Calculated properties

formula & symmetry & case & method & volume per atom [Å³ per atom] & lab value \\
\hline
3R-MoS2 & R3m & - & rev-vdW-DF2 & 17.9 & volume 17.61 Å³/atom (diffraction) \\
LaPtInGa$_2$ intermetallic & F222 & - & HISS & 20.7 & - \\
CdGaAsSe & R3m & - & DFT (r2SCAN) & 25.5 & - \\
barium cobalt oxide BaCo$_2$O$_6$ & P$\bar{3}$1m & - & DFT (r2SCAN) & 13.2 & - \\
CN$_2$OS$_2$ & P2$_1$2$_1$2$_1$ & at a pressure of 4 GPa & r2SCAN+D3(BJ) & 14.3 & - \\
SnSi3 & P-3m1 & +4.5% uniaxial strain along [0001] & PET-OMAD-S (machine-learned potential) & 23.9 & - \\
Mo3Ta2NbC6 & P-3m1 & - & rSCAN & 10.7 & - \\
LuInW2O8 & P-3m1 & - & DFT (r2SCAN) & 18.9 & - \\
Fe$_2$CoZn intermetallic & P4mm & - & DFT (PBEsol) & 11.4 & - \\
Cs2TaSI5 & I4mm & - & hybrid DFT (HSE06) & 44.3 & - \\
Ti8Pd & I4/mmm & - & DFT (r2SCAN) & 16.6 & - \\
Au2Ag3 & C2/m & - & EAM (force field) & 16.8 & - \\
magnesium titanium nitride MgTiN$_2$ & R$\bar{3}$m & - & r2SCAN+rVV10 & 9.7 & - \\
barium platinum zinc silicide BaPtZn$_2$Si & I4mm & - & DFT (PBEsol) & 20.0 & - \\
cadmium mercury sulfide CdHgS$_2$ & R3m & - & hybrid DFT (HSE06) & 25.7 & - \\
hafnium zirconium iridium arsenide Hf$_3$ZrIr$_4$As$_4$ & P$\bar{4}$3m & - & BEEF-vdW & 19.4 & - \\